Computed values

MgCdZnTe3 [P1] | MACE-MPA-0+D3(BJ) (machine-learned potential) | energy of formation: -0.5 eV/atom
SrCuGe3 [I4mm] | DFT-PBEsol | energy of formation: -0.4 eV/atom
Ag3SO4F [P-43m], [110] axis strained uniaxially by -3% | TM | calculated band gap: 0.6 eV
Cu2VTe2S2 [Cmm2] | rVV10 | calculated band gap: 0.0 eV
hexagonal Mn3Ge [P63/mmc], -2.25% uniaxial strain along [0001] | BLYP | density of states within about 0.2 eV of the Fermi level: 1.387 states/eV per atom | spin polarisation near the Fermi level: -20.49 % | largest spin moment on one atom: 2.038 μB; vs lab value: unstrained Mn3Ge (hexagonal, breathing kagome, P63/mmc): ordered moment 2.2 μB (for Mn, 10 K, polarized neutron diffraction)
InGaAl3As5 [R3m] | PET-MAD-S 1.6 (machine-learned potential) (remark: without LO-TO splitting) | top optical phonon: 384 cm-1
CdZn3S3Se [R3m] | Stillinger-Weber (force field) (remark: without LO-TO splitting) | top optical phonon: 453 cm-1
HfV2B6 [P6/mmm] | MACE-MPA-0 (machine-learned potential) | elastic constant C44: 228.3 GPa | Poisson's ratio (Hill average): 0.184 | longitudinal speed of sound in a polycrystal: 8.816 km/s | transverse speed of sound in a polycrystal: 5.486 km/s | elastic Debye temperature: 879.7 K
TiTaPtAl5 [Pmm2] | DFT-PBEsol | lowest optical phonon at the zone centre (negative if imaginary): 91.87 cm⁻¹ | electron-phonon coupling constant λ: 0.299 | electrons' mean free path at 300 K: 6.553 nm
Zr2Ru3In [P4/mmm] | DFT (r2SCAN) | energy of formation: -0.6 eV/atom
Sr2RuGa [R3m] | DFT (r2SCAN) | lattice constant a: 4.272 Å | lattice constant c: 25.07 Å | density: 4.349 g/cm³ | mean distance to the nearest neighbour: 2.858 Å | shortest distance from Ru to its first shell of neighbours: 2.467 Å | longest distance from Ru to its first shell of neighbours: 2.467 Å
La3YO6 [P3m1] | DFT-PBEsol (remark: without LO-TO splitting) | top optical phonon: 537 cm-1
chalcopyrite AgAlS2 [I-42d] | DD-RSH-CAM | calculated smallest direct gap: 3.696 eV; vs lab value: band gap 3.13 eV (single crystal, room-temperature gap)
GaAl3N4 [C2/m], at 4 gigapascals | DFT (r2SCAN) | volume: 8 Å³/atom
LaLuNb2O8 [Cm], -2% equibiaxial strain in (001) | DFT (r2SCAN) | longest distance from O to its first shell of neighbours: 2.397 Å | strain normal to the (001) plane: 1.840 %
Ga4N2AsSb [Pmm2] | DFT-PBEsol | volume: 18 Å³/atom
CuIn4 [Pm-3m] | SCAN (remark: doubtful) | density of states within about 0.2 eV of the Fermi level: 0.372 states/eV per atom
TiMo [I4/mmm] | rev-vdW-DF2 | density of states within about 0.2 eV of the Fermi level: 1.337 states/eV per atom
WMo3N4 [P3m1] | hybrid DFT (HSE06) | lowest optical phonon at the zone centre (negative if imaginary): 53.37 cm⁻¹
Al2PAs [R-3m], +2.4% biaxial strain in the (0001) plane, other dimensions held | rVV10 | density of states within about 0.2 eV of the Fermi level: 0.374 states/eV per atom
Al5N2As3 [R3m], at 3 gigapascals | PET-OMat-S (machine-learned potential) | lowest optical phonon at the zone centre (negative if imaginary): 39.79 cm⁻¹
CaAgCu [P4/nmm], on the lattice of CaMgCu | DFT-PBEsol | phonon-limited resistivity at 300 K: 10 μΩ cm
chalcostibite CuSbS2 | DFT (LDA) | volume: 20 Å³/atom; vs lab value: volume 20.69 Å³/atom (diffraction)
Be2Cd3S3Se2 [R3m] | OFR2 | hole mass (harmonic mean over directions): 0.395 m_e
Ga4BAs5 [R3m], +1% uniaxial strain along [11-20], other dimensions held | hybrid DFT (HSE06) | calculated band gap: 0.6 eV
Ga2N [P6_3mc] | HSE12 | density of states within about 0.2 eV of the Fermi level: 0.115 states/eV per atom
BaMo2O4 [I4_1/amd], at the lattice parameters of CaMo2O4 | r2SCAN0 | calculated band gap: 3.1 eV
Cd2Zn2S3Se [P3m1] | PET-OMat-S (machine-learned potential) (remark: without LO-TO splitting) | top optical phonon: 317 cm-1
Sn6SSe4Te [P3m1] | DFT-PBEsol | shear modulus (Hill average): 31.21 GPa | Young's modulus (Hill average): 78.73 GPa | elastic constant C11: 95.74 GPa | elastic constant C12: 28.07 GPa | elastic constant C13: 42.58 GPa | elastic constant C33: 77.07 GPa
WMoAl10 [P312] | DFT (r2SCAN) | energy of formation: -0.2 eV/atom
Cr2O [P-3m1], at the lattice parameters of V2O | HISS | net moment: 1.5 μB/atom
HgGa7 [Fm-3m] | hybrid DFT (HSE06) (remark: doubtful: the k-mesh, or the interpolation on it, may be too coarse) | density of states within about 0.2 eV of the Fermi level: 0.276 states/eV per atom